Simulation summary

Calculations on the (001) B1 lanthanum monosulfide surface (17.4 Å thin film) with PBEsol yield a work function Φ of 2.2 eV. Experimentally, LaS (phase not stated) has a work function of 3.73 eV (1500 K, thermionic emission).
With BLYP, we obtain for the (110) surface of half-Heusler ScPdSb (F-43m) (11.1 Å film) a work function Φ of 3.6 eV.
Calculations on S-site F (F_S) in a sheet of SnSSe (8.33% F-doped) with LDA (remark: doubtful) yield a work function Φ of 5.5 eV.
Calculations on the (001) orthorhombic dicobalt phosphide surface (9.8 Å thin film) with PBE yield a work function Φ of 4.7 eV.
Calculations on the (10-10) α-nickel monosulfide surface (P63/mmc, No. 194) (8.8 Å thin film) with LDA yield a work function Φ of 5.6 eV.
Calculations on the (11-20) surface of Ga3B2As4Sb (R3m) (5.8 Å film) with PBE (remark: doubtful) yield a work function Φ of 4.9 eV.
With PBE, we obtain for a (11-20) slab of hexagonal RuIr intermetallic (P-6m2, No. 187) (6.8 Å thin film) a work function Φ of 4.6 eV.
With revPBE, we obtain for a (100) slab of tetragonal RhCuAl4 intermetallic (I422, No. 97) (9.0 Å thin film) a work function Φ of 4.1 eV.
Calculations on a sheet of Td-tungsten telluride (1-layer) with LDA yield a work function Φ of 4.6 eV. In experiments on WTe2 (Pmn21), the work function is 4.9 eV ((001) face, laser ARPES).
With PBE+D3(BJ), we obtain for a sheet of monoclinic zirconium tin selenide (ZrSnSe4) (P2/m, No. 10) (2-layer-thick film) a work function Φ of 5.8 eV.
With PBE, we obtain for the (11-20) trigonal calcium digermanide surface (P-3m1, No. 164) (6.1 Å thin film) a work function Φ of 4.0 eV.
With PBEsol, we obtain for the (001) tetragonal silver monoxide surface (4.6 Å thin film) a work function Φ of 5.6 eV.
With PBEsol, we obtain for the (001) rock-salt scandium mononitride surface (11.2 Å thin film) a work function Φ of 3.6 eV.
With r2SCAN, we obtain for a (100) film of niobium subcarbide (roughly 11 angstroms thick) a work function Φ of 3.3 eV.
With LDA, we obtain for a sheet of rhombohedral vanadium(III) chloride (R-3, No. 148) (2-layer-thick film) a work function Φ of 5.8 eV.
Calculations on the (010) surface of PdNiSi2 (Pmn21) (10.7 Å film) with vdW-DF2 yield a work function Φ of 4.8 eV.
Calculations on the (100) surface of C54 TiGe2 (Fddd) (5.0 Å film) with LDA yield a work function Φ of 4.3 eV.
With PBE, we obtain for the (001) CrB-type ZrNi surface (10.0 Å thin film) a work function Φ of 3.9 eV.
With LDA, we obtain for the (100) surface of TiSi (Cmmm) (5.5 Å film) a work function Φ of 4.2 eV.
With LDA, we obtain for the (001) MoAlB MAB phase surface (4.6 Å thin film) (remark: doubtful: the k-mesh, or the interpolation on it, may be too coarse) a work function Φ of 4.6 eV.
With r²SCAN+rVV10, we obtain for a sheet of 1T-titanium diselenide (P-3m1, No. 164) (5-layer-thick film) a work function Φ of 5.5 eV.
With PBE+D4, we obtain for the (101) surface of Na2Au (I4/mcm) (11.0 Å film) a work function Φ of 2.9 eV.
Calculations on a (100) slab of orthorhombic TiMo intermetallic (Cmmm, No. 65) (7.8 Å thin film) with r2SCAN yield a work function Φ of 3.6 eV.
Calculations on the (001) surface of TaW6 (C2/m) (21.1 Å film) with r2SCAN yield a work function Φ of 4.1 eV.
With PBE, we obtain for a (10-10) slab of trigonal PdAuSn2 intermetallic (P-3m1, No. 164) (3.7 Å thin film) a work function Φ of 4.3 eV.
Calculations on a sheet of monoclinic Hf2ZrSe3Te3 (Cm, No. 8) (1-layer) with PBE+D3(BJ) yield a work function Φ of 4.9 eV.
With PBE+SOC, we obtain for a (100) film of tungsten molybdenum silicide (WMoSi4) (approximately 8 Å in thickness, {001}-oriented in the parent tetragonal frame, aluminum in place of the outermost silicon) a work function Φ of 3.3 eV.
Calculations on the (0001) hcp hafnium surface (12.6 Å thin film) with WC yield a work function Φ of 4.5 eV. Experimentally, Hf (P63/mmc) has a work function of 3.53 eV (Richardson plot, bulk metal, thermionic emission).
Calculations on the (100) surface of TaNbAsP (Imm2) (8.4 Å film) with PBEsol yield a work function Φ of 4.8 eV.
With PBEsol, we obtain for a (001) slab of orthorhombic scandium indium nitride (Sc2InN3) (Immm, No. 71) (4.8 Å thin film) a work function Φ of 3.7 eV.
Calculations on the (001) cubic molybdenum surface (Im-3m, No. 229) (11.1 Å thin film) with r2SCAN yield a work function Φ of 3.8 eV. In experiments on it, the work function is 4.53 eV (bcc, single crystal, (001) face).
With PBE+rVV10L, we obtain for the (001) cubic ReSTe surface (F-43m, No. 216) (5.1 Å thin film) a work function Φ of 4.8 eV.